First-principles data

We ran r2SCAN+rVV10 on NiCoZr2Ge2 [Pmc21, no. 26] ((1,1) superlattice) and found that its calculated bandgap is 0.00 eV.
When Cu3Ag3Sn2 [P21/m] (2 + 2 superlattice) is calculated with BEEF-vdW (remark: doubtful: it includes the strain energy of another functional's geometry), the formation energy is 0.06 eV/atom.
We ran GGA-PBEsol on InN [F-43m] and found that its Voigt–Reuss–Hill shear modulus is 52.75 GPa, its VRH-averaged elastic modulus E is 140.0 GPa, its elastic stiffness c11 is 171.9 GPa, its elastic stiffness c12 is 116.0 GPa, its elastic stiffness c44 is 80.58 GPa and its Poisson's ratio (Hill) is 0.327.
We ran HSE06 on ordered Mg0.5Cd0.5Se [I-42d, no. 122] and found that its average electron effective mass is 0.17 m_e.
When WMoBa2O8 [I-4, no. 82] ((1,1) superlattice) is calculated with r²SCAN, the mean atomic volume is 16.8 Å3/atom.
When CoFeNbMg [P4/nmm, no. 129] ((1,1) superlattice) is calculated with MACE-MPA-0 (machine-learned potential), the bulk modulus K is 167 GPa.
When Al2NbTi [P4/mmm, no. 123] ((3,3) superlattice) is calculated with PET-OMat-S (machine-learned potential), the elastic stiffness c44 is 101.8 GPa, the Poisson's ratio (Hill) is 0.320, the speed of sound (longitudinal, polycrystalline) is 6.329 km s⁻¹, the vt (polycrystal) is 3.254 km s⁻¹ and the θD from elastic constants is 425.2 K.
When Al3CuTiSc [P3m1, no. 156] ((1,1) superlattice) is calculated with OFR2, the electronic density of states near the Fermi level (within about 0.4 eV) is 0.528 states/eV per atom.
We ran HSE06 on ordered Mg0.5Cd0.5At2 [I-4, no. 82] ((3,3) superlattice) and found that its mean atomic volume is 48.6 Å3/atom.
When NiIrSc2 [Fm-3m, no. 225] is calculated with HSE06, the electronic density of states near the Fermi level (within about 0.4 eV) is 0.429 states/eV per atom.
When SrRhNiSb2 [P4/nmm] is calculated with SevenNet-l3i5 (machine-learned potential), the formation energy is -0.64 eV/atom.
When InCdZn2Ca2Ba [R3m, no. 160] ((1,1) superlattice) is calculated with GGA-PBEsol, the mean atomic volume is 28.7 Å3/atom.
When Ir2SnPb [P-6m2] is calculated with r²SCAN, the mean atomic volume is 20.3 Å3/atom.
In the lab, CoVSi (Pnma) shows a volume of 12.23 Å³/atom (293 K, diffraction). We ran PET-OMat-S (machine-learned potential) on CoVSi [P63/mmc, no. 194] and found that its mean atomic volume is 11.8 Å3/atom.
When SnZnTe2 [P63mc] is calculated with r2SCAN+rVV10, the unit cell dimension a is 4.254 Å, the c lattice constant is 16.92 Å, the ρ_calc is 5.500 g/cm3, the mean NN distance is 2.702 Å and the mean nearest-neighbour (NN) distance of zinc for a coordination number of 4 is 2.615 Å.
We ran HSE06 on YLuCr2O8 [Pmma] (2 + 2 superlattice) and found that its magnetic moment is 0.17 Bohr magnetons per atom.
We ran optB88-vdW on Mn2WVTa4 [P4/mmm, no. 123] ((2,2) superlattice) (remark: doubtful: it includes the strain energy of another functional's geometry) and found that its formation energy is -0.14 eV/atom.
We ran N12-SX on an atomically thin sheet of Sc2Se3 and found that its calculated direct gap Eg,dir is 2.959 eV.
When NiPtCo2Fe2 [P6mm, no. 183] ((1,1) superlattice) is calculated with PET-OMat-S (machine-learned potential), the bulk modulus K is 137 GPa.
We ran r²SCAN on AgCO3 [R-3c] and found that its electronic density of states near the Fermi level (within about 0.4 eV) is 0.486 states/eV per atom.
When a sheet of WSTe (two layers, parallel, S over Te) is calculated with rev-vdW-DF2 (remark: doubtful: the gap is so narrow that the bands may be crossed or inverted), the calculated bandgap is 0.09 eV.
When AgCuAuInBi2 [Pmm2] (1 + 1 superlattice) is calculated with GGA-PBEsol, the mean atomic volume is 23.2 Å3/atom.
We ran GGA-PBEsol on YCaSeS [P4mm, no. 99] ((2,2) superlattice) and found that its electronic density of states near the Fermi level (within about 0.4 eV) is 0.287 states/eV per atom.
We ran r2SCAN+rVV10 on Ni5CuIn2 [R-3m] and found that its electronic density of states near the Fermi level (within about 0.4 eV) is 0.748 states/eV per atom.
When NiZr4 [I4/m, no. 87] is calculated with BEEF-vdW, the electronic density of states near the Fermi level (within about 0.4 eV) is 1.325 states/eV per atom.
When Zn2Rb2AsP [P-6m2, no. 187] ((1,1) superlattice) is calculated with optB88-vdW, the average electron effective mass is 0.05 m_e.
We ran r²SCAN on YScAu2Cd2 [P4/mmm] (1 + 1 superlattice) and found that its electronic density of states near the Fermi level (within about 0.4 eV) is 0.417 states/eV per atom.
When rock-salt CaO [Fm-3m] is calculated with HSE06, the hole effective mass (harmonic mean over directions) is 0.839 m_e.
We ran r²SCAN on AuCuRh2Ta2 [P4mm, no. 99] ((2,2) superlattice) and found that its calculated bandgap is 0.00 eV.
When NiTa2ZrSi4 [Pm, no. 6] is calculated with r²SCAN, the mean atomic volume is 15.6 Å3/atom.
When In2As2TeSSe4 [P3m1, no. 156] ((1,1) superlattice) is calculated with rev-vdW-DF2 (remark: doubtful: the gap is so narrow that the bands may be inverted), the average electron effective mass is 0.23 m_e.
When MoWP2Br2 [P3m1, no. 156] is calculated with SevenNet-0+D3(BJ) (machine-learned potential) (remark: doubtful: it relaxed to a cell whose proportions differ from the given one's by over 8%), the mean atomic volume is 20.1 Å3/atom.